## rhombohedral nickel(III) fluoride in R-3c
HSEsol results
computed band gap: 0.00 eV

## NaLiBeS2 in Ima2
hybrid DFT (HSE06) results
computed band gap: 5.11 eV

## W3Ta2Mo7 in Immm
HISS results
computed band gap: 0.00 eV

## D1a MoNi4, +3% biaxial strain in the (001) plane, other dimensions held
HISS results
computed band gap: 0.00 eV
measured: unstrained MoNi4 (I4/m): band gap 0 eV (metallic, no gap)

## magnesium carbodiimide in R-3m, +1.5% shear strain between [11-20] and [1-100]
hybrid DFT (HSE06) results
computed band gap: 5.13 eV

## InScGe2O7 in C2
DFT (LDA) results
computed band gap: 2.91 eV

## ordered Mg0.5Zn0.5Se in Pmn2_1
hybrid DFT (HSE06) results
computed band gap: 2.35 eV

## CoPtSe4 in P2/m, +3% uniaxial strain along [010]
sX-LDA results
computed band gap: 0.00 eV

## BaCu4As2 in Cmmm, at 15 GPa
hybrid DFT (HSE06) results
computed band gap: 0.00 eV

## VCo3Zn2 in P4/mmm
hybrid DFT (HSE06) results
computed band gap: 0.00 eV

## TiVW2N2 in Imm2
vdW-DF3-opt2 results
computed band gap: 0.00 eV

## Rb3WO3F3 in R3
hybrid DFT (HSE06) results
computed band gap: 6.16 eV

## Te2Se in R3m, -1% biaxial strain in the (0001) plane
r²SCAN0 results
computed band gap: 1.42 eV

## SnGe2Pb2 in Imm2
hybrid DFT (HSE06) results
computed band gap: 0.00 eV

## Sr4PoS3 in Pm-3m
DFT (r2SCAN) results
computed band gap: 2.56 eV

## LuTeCl in P4/nmm, on the lattice of CeTeCl
hybrid DFT (HSE06) results
computed band gap: 1.62 eV

## carborundum in P-6m2
hybrid DFT (HSE06) results
computed band gap: 2.63 eV
measured: SiC (6H, P63mc): band gap 3.03 eV (300 K)

## ScHf4Ti in Amm2, +1.2% biaxial strain in the (100) plane
DFT-PBEsol results
computed band gap: 0.00 eV

## AgCdPO4 in I-4, on the lattice of NaCdPO4
evGW0@r²SCAN results
computed band gap: 4.13 eV

## cadmium gallium sulfide in I-4, on the lattice of ZnGa2S4
DFT (r2SCAN) results
computed band gap: 2.89 eV
measured: unstrained CdGa2S4 (defect chalcopyrite, I-4): band gap 3.44 eV (298 K)

## Bi3S3O2 in I4/mmm, +2.4% biaxial strain in the (001) plane, other dimensions held
rVV10 results
computed band gap: 0.26 eV

## Mg2NiN2 in Fmmm
PBEsol+DMFT results
computed band gap: 0.00 eV

## Al7P4Sb3 in R3m
DFT (r2SCAN) results
computed band gap: 0.52 eV

## tungsten diboride in R-3m
DFT-PBEsol results
computed band gap: 0.00 eV
measured: WB2 (P63/mmc): band gap 0 eV (metallic, no gap)